Calculated properties

[r²SCAN] bismuth, thin (11-20)-oriented layer, t ≈ 14 Å, outermost Bi atoms replaced with Sn: work function = 4.20 eV
[HSE06@PBE] zinc blende indium(III) phosphide(110) slab, slab thickness = 10.4 Å: computed smallest direct gap = 1.825 eV; vs observed: bulk InP (cubic (-43m), F-43m): band gap = 1.35 eV
[GGA-PBEsol] RuNiGe4 (R-3m), neutral Ni vacancy, 24 atoms per supercell: density of states within about 0.4 eV of the Fermi level = 0.442 states/eV per atom
[PBE+D3(BJ)] Bi2O2BrCl (Imma), Pb substituting for Bi (site 2 of 2), 1 in 8 (remark: doubtful: the moment doesn't fit the electron count, so bands are partly filled on this k-mesh): net spin moment of the cell = 0.793 μB, largest spin moment on one atom = 0.143 μB
[GGA-PBEsol] indium(I) chloride(001) slab (Cmcm), slab thickness = 6.7 Å: electron affinity = 3.24 eV
[GGA-PBE] CoCuAl2 (P4/mmm), neutral Cu-on-Co antisite, 32-atom cell: mean outward shift of the defect site's first shell of neighbours = 0.041 Å, largest shift of a host atom = 0.041 Å
[GGA-PBEsol] Li2NbBiO6(11-20) slab (R-3), slab thickness = 7.8 Å: mean distance to the nearest neighbour = 1.935 Å, distance between the film's outermost nuclei = 7.118 Å, shortest distance between two atoms = 1.767 Å
[vdW-DF-C09] gamma''-NbNi3(100) slab, slab thickness = 5.4 Å: density of states within about 0.2 eV of the Fermi level = 1.142 states/eV per atom
[HSE] W3Se5S, two-dimensional (2D) nanosheet (remark: doubtful: it includes the strain energy of another functional's geometry): energy of mixing from WS2 and WSe2 as such sheets = 0.582 meV/atom
[GGA-PBE] zinc-blende GaAs (F-43m): lattice constant a = 5.768 Å, density = 5.006 g/cm³, mean distance to the nearest neighbour = 2.498 Å, shortest distance between two atoms = 2.498 Å; vs observed: a = 5.653 Å (zincblende, 300 K), density = 5.31 g/cm³ (zincblende, 300 K)
[GGA-PBEsol] GaSbTe3, two-dimensional (2D) nanosheet: lattice constant a = 4.086 Å, mean distance to the nearest neighbour = 2.868 Å, height between the outermost atoms = 6.976 Å, mean distance from Ga to its 6 nearest neighbours = 2.860 Å
[GGA-PBEsol] Cs3TaO8 (I-42m), Cl substitutional on O (site 1 of 2), 1 of 16 replaced: substitution energy = -0.21 eV
[PET-MAD-S 1.6+D3(BJ) (machine-learned potential)] Ga4Se3S3 (P1): formation energy = -0.79 eV per atom
[vdW-DF2] TaNiAl2 (I-4m2): computed band gap = 0.00 eV
[GGA-PBEsol] D019 yttrium trialuminide (P63/mmc), neutral Y vacancy, 24-atom host supercell, Al-rich regime: formation energy = 1.42 eV
[vdW-DF-cx] α-CsCl (Pm-3m): volume = 32.6 Å³ per atom; vs observed: volume = 35.04 Å³/atom (diffraction)